ordered Hf0.5Ti0.5O2 (C2/m), [010] axis strained by +3%, remaining dimensions unchanged; DFT-PBE; electron effective mass: 0.88 m_e
Cu2InScO4 (P2/m); PBE0; calculated E_gap: 3.47 eV
zirconium mononitride (ZrN) (P6_3/mmc), +0.75% isotropic strain within the (10-10) plane; DFT-PBE; density of electronic states g(E) within roughly 0.2 eV on either side of the Fermi level: 0.285 states/eV per atom; total energy per atom referenced to zero strain: 2.170 meV per atom; mean in-plane stress σ∥ (positive = tensile): 3.884 GPa
Ru2NiAl3 (Cmmm), +1.5% isotropic strain within the (001) plane; DFT-PBE (remark: doubtful: the average over energy may be far from the value at the Fermi level itself, and can even change the other way); density of electronic states g(E) within roughly 0.2 eV on either side of the Fermi level: 0.288 states/eV per atom
AlSc4InN6 (C2/m); DFT-PBE; direction-averaged hole mass mh (harmonic mean): 0.496 m_e
wurtzite aluminum nitride (P6_3mc), +0.75% isotropic strain within the (0001) plane; revPBE+D3(BJ); cell volume per atom: 10.4 A^3/atom; vs observed: unstrained AlN (P63mc): volume = 10.43 Å³/atom (diffraction)
InGaAs2 (P3m1), -1% biaxial strain in the (10-10) plane; PET-OMat-S (machine-learned potential); cell volume per atom: 26.4 A^3/atom
cubic Laves phase NbCr2, +3% isotropic strain within the (001) plane; DFT-PBEsol; density of electronic states g(E) within roughly 0.2 eV on either side of the Fermi level: 1.049 states/eV per atom; total energy per atom referenced to zero strain: 15.67 meV per atom; mean in-plane stress σ∥ (positive = tensile): 6.136 GPa